Formula; Symmetry; Case; expt.; Method; Remark; Result
tetragonal hafnium(IV) oxide; -; under an applied pressure of 8 GPa; HfO2 (phase not stated) at ambient pressure: smallest direct gap 5.9 eV; r²SCAN; -; calculated direct gap Eg,dir 5.349 eV
ordered HfS₀.₅Se₀.₅Te; No. 156; P3m1-type order, 20% pairs of dissimilar atoms; -; PBE+D3(BJ); -; "lattice parameter a 3.769 angstrom; c lattice constant 12.61 angstrom; volumetric mass density 7.743 g/cm³; mean nearest-neighbour distance 2.689 angstrom"
Co1 Fe1 Si4; No. 166; under an applied pressure of 5 GPa; -; GGA-PBEsol; -; "lattice parameter a 3.748 angstrom; c lattice constant 18.34 angstrom; volumetric mass density 5.069 g/cm³; mean nearest-neighbour distance 2.293 angstrom; smallest first-neighbour distance of silicon 2.293 angstrom; distance from silicon to the furthest atom in its first coordination sphere 2.299 angstrom"
C14 NbFe₂; -; -; -; GGA-PBE; -; "N(E) within ~0.4 eV of EF 1.365 states/eV per atom; degree of spin polarisation around EF -5.48 %; maximum local spin moment 1.397 μB"
GeSi5N8; I-4; -; -; PBE0@PBE; -; calculated direct gap Eg,dir 6.126 eV
ordered Sn₀.₅Si₀.₅O₂; No. 5; -; -; HSE; -; calculated direct gap Eg,dir 4.860 eV
zinc-blende ZnS; -; (001) in-plane biaxial strain of +2.4%; unstrained ZnS (cubic, F-43m): electron mass 0.34 m_e; GGA-PBEsol; -; electron effective mass m* 0.16 m_0
Al2SeS; P3m1; at 4.5 GPa; -; DFT-LDA; -; hole effective mass mh* harmonically averaged over directions 0.379 m_0
Mn1 O6 Sr2 Ti1; No. 123; -; -; DFT-LDA; not the ground state; "lattice parameter a 3.815 angstrom; c lattice constant 7.567 angstrom; volumetric mass density 5.638 g/cm³; mean nearest-neighbour distance 2.038 angstrom; smallest first-neighbour distance of titanium 1.908 angstrom; distance from titanium to the furthest atom in its first coordination sphere 1.939 angstrom"
CdO (cadmium monoxide); -; two-dimensional structure, -2.4% in-plane biaxial strain; -; DFT-LDA; -; calculated VBM–CBM gap 0.0 eV
WS₂ (tungsten(IV) sulfide); No. 194; +1.5% [11̄00] uniaxial strain; -; PBE+D3(BJ); -; "strain energy 2.771 meV per atom; axial stress under uniaxial loading (tensile positive) 3.468 GPa"
hcp hafnium metal; No. 194; (101̄0) in-plane biaxial strain of +0.75%; unstrained Hf (P63/mmc): volume 22.38 Å³/atom (diffraction); GGA-PBE; -; volume per atom 23 Å3/atom